1. tetragonal Au2 Br1 F1 in I4<sub>1</sub>md: SevenNet-0+D3(BJ) (machine-learned potential) (remark: doubtful: it relaxed to a cell whose proportions differ from the given one's by over 8%; without LO-TO splitting) highest zone-center phonon 323 cm-1
2. Cd2HgS2Se in P3m1, +1.6% biaxial strain in the (0001) plane: PBE+D3(BJ) energy relative to the unstrained cell 3.513 meV/atom, mean in-plane stress, positive in tension 1.303 GPa
3. GeSi2N4 in P21/m: AM05 (remark: doubtful: it includes the strain energy of another functional's geometry) formation energy -0.9 eV/atom
4. GeYSbS4 in I-4m2, at 1 GPa: LDA volume 22 Å³/atom
5. As, 2D form, +1% uniaxial strain in its plane, at right angles to a shortest lattice vector: HSE06 calculated smallest direct gap 0.809 eV
6. Cl3 Cr1, 2D form: revPBE largest spin moment on one atom 2.739 μB
7. trigonal Nb1 Se4 W1 in P-3m1: r²SCAN+D3(BJ) volume 21 Å³/atom
8. SnSiGe2 in Pmm2: PBE lattice constant a 4.151 Å, lattice constant b 4.204 Å, lattice constant c 5.926 Å, density 4.690 g/cm³, mean distance to the nearest neighbour 2.521 Å, shortest distance from Ge to its first shell of neighbours 2.478 Å
9. MnMgOS in Cm: PBE volume 16 Å³/atom
10. tetragonal O5 Ti1 W1 in I4mm, on the lattice of SnWO5: PBEsol (remark: doubtful) hole mass (harmonic mean over directions) 1.526 m_e
11. BaSrHfSnO6 in F-43m: r²SCAN formation energy -3.1 eV/atom
12. orthorhombic Ga2 In1 N4 Y1 in Pmmm: PBEsol density 7.040 g/cm³, mean distance to the nearest neighbour 2.254 Å, lattice constant a 3.226 Å, lattice constant b 4.594 Å, lattice constant c 6.352 Å, mean distance from the Ga site to its 6 nearest neighbours 2.275 Å
13. rock-salt LaS: PBE volume 25 Å³/atom [experiment: volume = 25.08 Å³/atom (diffraction)]
14. rhombohedral Ga1 In1 Mg3 O6 in R3m, -3% uniaxial strain along [0001]: PBEsol energy relative to the unstrained cell 5.861 meV/atom, uniaxial stress, positive in tension -5.077 GPa
15. monoclinic Ge1 O4 Si1 in P2, -1% uniaxial strain along [001]: r²SCAN electron effective mass 0.51 m_e
16. Ce2GaSb4As in I4mm, -3.6% biaxial strain in the (001) plane, other dimensions held: PET-OMat-S (machine-learned potential) energy relative to the unstrained cell 35.13 meV/atom, mean in-plane stress, positive in tension -6.886 GPa
17. orthorhombic Al1 Ga1 In1 P3 in Imm2: PBE electron effective mass 0.16 m_e
18. Ga1 N1, -0.75% biaxial strain in the (0001) plane: PET-OMat-S (machine-learned potential) volume 12 Å³/atom [experiment: unstrained Ga1 N1 (P63mc): volume = 11.52 Å³/atom (diffraction)]
19. rhombohedral Al1 As1 Ga1 Sb1 in R3m, -1% uniaxial strain along [0001]: PET-OMat-S (machine-learned potential) volume 27 Å³/atom
20. α-quartz SiO<sub>2</sub>, -1.2% biaxial strain in the (10-10) plane: PBE lattice constant c 5.451 Å, density 2.534 g/cm³, mean distance to the nearest neighbour 1.635 Å, shortest distance from Si to its first shell of neighbours 1.635 Å, longest distance from Si to its first shell of neighbours 1.639 Å, strain normal to the (10-10) plane 0.396 % [experiment: unstrained SiO2 (quartz, P3121): a = 4.916, c = 5.405 Å; unstrained SiO2 (β-quartz (low-temperature form, trigonal), P3121): density = 2.65 g/cm³ (293 K)]
21. orthorhombic Pt3 Si2 Zn3 in Pmmm, at 8 GPa: LDA volume 13 Å³/atom
22. orthorhombic C1 N3 Nb4 in Imm2, +3.6% uniaxial strain along [010]: optB88-vdW calculated band gap 0.0 eV
23. rhombohedral As1 B1 Ga1 P1 in R3m: LDA lowest optical phonon at the zone centre (negative if imaginary) 100.9 cm⁻¹
24. cubic O3 Sr1 Zr1 in Pm-3m, on the lattice of SrTiO3: r²SCAN0 calculated smallest direct gap 6.464 eV